First-principles data

formula; space group; system; functional; remark; ω_max(Γ) [1/cm]; experimental value
ordered Mg₀.₂₅Hg₀.₇₅O; No. 139; -; MACE-MPA-0 (machine-learned potential); without LO-TO splitting; 393; -
LaYPt₂; No. 38; biaxial ε∥ = -0.8%, (001) plane; PBEsol; without LO-TO splitting; 153; -
Fe3GaAl2; P4/mmm; -1.2% biaxial strain in the (001) plane; PBEsol; without LO-TO splitting; 351; -
Ti6PdPt; Pm-3; +0.75% biaxial strain in the (110) plane; PBEsol; without LO-TO splitting; 299; -
ordered Sc₀.₇₅Ga₀.₂₅N; No. 12; -; PBEsol; without LO-TO splitting; 642; -
stannite CuZn₂InS₄; No. 121; uniaxial strain ε = +1.6% along [110]; PBEsol; without LO-TO splitting; 331; -
aluminum arsenide (AlAs); -; strained +1.5% in shear between [001] and [110]; PBEsol; without LO-TO splitting; 355; unstrained AlAs (zinc blende, F-43m): highest zone-centre phonon = 363 cm⁻¹ (Raman)
Mg₂LiAlSe₄; No. 8; -; r²SCAN; without LO-TO splitting; 408; -
InAl2As3; Imm2; -1.2% biaxial strain in the (001) plane; PET-MAD-S 1.6 (machine-learned potential); without LO-TO splitting; 357; -
niobium iron antimonide half-Heusler; -; biaxial ε∥ = -3%, (001) plane; PBEsol; without LO-TO splitting; 292; -
AlN; F-43m; at 6 GPa; PBEsol; without LO-TO splitting; 679; AlN (F-43m): highest zone-centre phonon = 646 cm⁻¹ (film, infrared spectroscopic ellipsometry)
RuSn₂; No. 140; ε_biax = +2% in the (110) plane, all other strains zero; PBEsol; without LO-TO splitting; 213; -
Ni₅Al₄Si; No. 123; -; PBEsol; without LO-TO splitting; 368; -
KNa2TlBrCl3; Pm; -; HSE06; without LO-TO splitting; 166; -
Cd₃SSe₂; No. 36; -; PBEsol; without LO-TO splitting; 275; -
LaAg₂Al₂; No. 139; -; PBEsol; without LO-TO splitting; 344; -